First-principles data

crystal	symmetry	case	theory	remark	result	measured
GeSi2C2Sn	P3m1	neutral Si-on-Sn antisite (site 2 of 2), 36-atom cell	r²SCAN	-	density of states within about 0.4 eV of the Fermi energy 0.101 states/eV per atom	-
tetrataenite (NiFe)	-	-	GGA-PBE	-	density of states within about 0.4 eV of the Fermi energy 0.721 states/eV per atom; spin polarization around the Fermi energy -38.89 %; largest single-site spin moment (m_max) 2.644 Bohr magnetons	NiFe (alloy, Fm-3m): ordered moment = 2.6 μB (for Fe, neutron diffuse scattering)
La5Sb3	P63/mcm	strontium atom occupying a lanthanum lattice site (SrLa) (8-fold site), substitution level 1/20	r²SCAN	-	density of states within about 0.4 eV of the Fermi energy 0.929 states/eV per atom	-
W	Im-3m	substitutional niobium dopant (NbW), 12.5% Nb-doped	GGA-PBE	-	density of states within about 0.4 eV of the Fermi energy 0.429 states/eV per atom	-
Pt2In3Sn	R3m	silver atom occupying an indium lattice site (AgIn) (site 1 of 3), 16.7% Ag-doped	GGA-PBEsol	-	density of states within about 0.4 eV of the Fermi energy 0.360 states/eV per atom	-
Ti3V2Si3	P63/mcm	Mo substituting for V, 1 in 8	MS2	-	density of states within about 0.4 eV of the Fermi energy 0.612 states/eV per atom	-
Ag5CuGe2	Pmm2	-	PBE+SOC	-	density of states within about 0.4 eV of the Fermi energy 0.266 states/eV per atom	-
Pt4S4Se3Te	P1	neutral platinum on the sulfur site (PtS) (site 2 of 4), 24 atoms per supercell	rev-vdW-DF2	doubtful: the average over energy may be far from the value at the Fermi level itself, and can even change the other way	density of states within about 0.4 eV of the Fermi energy 0.203 states/eV per atom	-
Mo2CuAl5	P4/mmm	neutral interstitial boron atom (B_{i}), 32 atoms per supercell	GGA-PBEsol	-	density of states within about 0.4 eV of the Fermi energy 0.211 states/eV per atom	-
MnFe2NiB2	Fmm2	lithium atom occupying a nickel lattice site (LiNi), substitution level 1/6	GGA-PBEsol	-	density of states within about 0.4 eV of the Fermi energy 0.729 states/eV per atom; spin polarization around the Fermi energy 4.54 %; total magnetization of the cell 32.27 Bohr magnetons; largest single-site spin moment (m_max) 1.968 Bohr magnetons	-
RuCoSi	P-62m	-	GGA-PBEsol	-	density of states within about 0.4 eV of the Fermi energy 1.093 states/eV per atom; spin polarization around the Fermi energy -40.86 %; largest single-site spin moment (m_max) 1.273 Bohr magnetons	-
Fe2AlO4 spinel	-	lead atom occupying an aluminum lattice site (PbAl), substitution level 1/4	GGA-PBEsol	-	density of states within about 0.4 eV of the Fermi energy 0.552 states/eV per atom; spin polarization around the Fermi energy -54.78 %; total magnetization of the cell 35.09 Bohr magnetons; largest single-site spin moment (m_max) 3.784 Bohr magnetons	-